zinc gallium oxide spinel(1 0 0), slab: large by learned potential, on a structure that it relaxed and DFT didn't => H2O adsorption energy from a machine learning potential (structure relaxed with that potential, not DFT) -1.55 eV, NH3 adsorption energy from a machine learning potential (structure relaxed with that potential, not DFT) -1.67 eV, MLIP adsorption energy difference (H2O minus NH3) on an MLIP-relaxed structure without DFT relaxation 0.12 eV
barium titanium nitride BaTiN2 in Pbca, No. 61 by r2SCAN+rVV10 => K0 80 GPa
MgSc2Te4 in R-3m by r2SCAN+rVV10 => V/N 28.9 Å^3/atom
cesium gold telluride CsAuTe in Pmma, No. 51 by r2SCAN => V/N 41.0 Å^3/atom; vs expt.: volume = 39.55 Å³/atom (diffraction)
Ca4WO7 in P21, (101) surface by r2SCAN => surface energy σ 1.16 J/m2
tantalum niobium nitride Ta7Nb12N20 in P-6m2, No. 187, (0001) slab by PBEsol => E_vac − EF 6.46 eV
Mn4Rh3Pd2Cd3 in P4/mmm by r2SCAN => V/N 15.8 Å^3/atom
Lu2Os intermetallic in I4/mmm, No. 139 by r2SCAN => density 12.94 g/cc, E_hull (compound itself excluded from the hull) -6 meV atom⁻¹, atomization energy per atom 5.94 eV per atom, total DOS at the Fermi energy 0.38 per eV per atom
lanthanum platinum oxide La2Pt2O7 in Fd-3m, No. 227, (3 3 1) slab by r2SCAN (remark: may be polar) => surface energy σ 1.33 J/m2
gadolinium disilicate(1 0 1) in P41212, No. 92 by r2SCAN (remark: perhaps lowered by a distortion) => surface energy σ 1.16 J/m2
As3BiO6 in P212121, No. 19 by r2SCAN+rVV10 => density 5.66 g/cc, E_hull (compound itself excluded from the hull) 52 meV atom⁻¹, atomization energy per atom 4.18 eV per atom
wurtzite beryllium telluride by r2SCAN => rigidity modulus 42 GPa, Young's modulus E 103 GPa